First-principles data

GGA-PBEsol predicts that Si5GeN8 (Cc) (+2% biaxial strain in the (001) plane, other dimensions held) (remark: doubtful) has a hole conductivity effective mass (directional harmonic mean) of 1.348 m0. GGA-PBEsol gives dichromium tritelluride (R-3) (remark: doubtful) a N(E) within ~0.2 eV of E_F of 0.303 states/eV per atom and a spin polarization near the Fermi level of 50.33 %. PBE+D3(BJ) gives V2S3Se (P-6m2) (P-6m2 chemical order, 15% hetero-pairs) a ΔH_f of -0.91 eV/atom. MS2 gives GaAlAs2 (P3m1) (at p = 0.5 GPa) an average electron effective mass of 0.09 m0. MACE-MPA-0 (machine-learned potential) gives ScGa3O6 (R3) a volume of 10.8 Å³/atom. optB88-vdW gives CuGaSSe (P-6m2) a computed bandgap of 0.00 eV. In the lab, CuGaSSe (I-42d) shows a band gap of 2.08 eV (experimental value quoted from Samanta). GGA-PBE predicts that TlBi2 (P6/mmm) has an a of 5.739 Å, a unit cell dimension c of 3.439 Å, a calculated density of 10.53 g/cm3 and an average distance from each atom to its closest neighbor of 3.355 Å. In experiments on it, a = 5.68, c = 3.37 Å (hexagonal AlB2-type, powder XRD). GW (G0W0@PBE) predicts that zirconium(IV) silicate (F-43m) has a computed bandgap of 7.00 eV. Experimentally, ZrSiO4 (I41/amd) has a band gap of 7.1 eV (estimate from synchrotron-excited luminescence spectra). MACE-MPA-0+D3(BJ) (machine-learned potential) predicts that Sb2Se2Te (R-3m) (ε_biax = +3% in the (0001) plane) has a volume of 28.5 Å³/atom. Experimentally, unstrained Sb2Se2Te (R3m) has a volume of 28.79 Å³/atom (diffraction). r²SCAN gives B2 IrAl (Pm-3m) (at p = 5 GPa) a N(E) within ~0.2 eV of E_F of 0.219 states/eV per atom, a mean Fermi velocity ⟨v_F⟩ of 5.213 10⁵ m/s and a temperature of fusion (T_fus) of 2876 K. Experimentally, IrAl (Pm-3m) at ambient pressure has a melting point of 2393 K (phase-diagram study by thermal analysis). HSEsol gives HfSnO4 (P-4m2) a computed bandgap of 3.05 eV. GGA-PBEsol gives NbZrC2 (R-3m) a computed bandgap of 0.00 eV. GGA-PBE gives LaYAl2O6 (R32) (ε_biax = -0.5% in the (0001) plane) a volume of 10.7 Å³/atom. r²SCAN gives InGaTe2 (I222) (at p = 4 GPa) a volume of 27.4 Å³/atom. PET-MAD-S 1.6 (machine-learned potential) predicts that CdAs (P63/mmc) (remark: doubtful: it relaxed to a cell whose proportions differ from the given one's by over 8%) has an energy difference ΔE with respect to the Pbca phase of 277.1 meV atom⁻¹. GGA-PBEsol predicts that NbN (P63mc) has a ΔH_f of -0.88 eV/atom. In experiments on NbN (phase not stated), the formation enthalpy is -59 kcal/mol, or -1.28 eV/atom (298 K).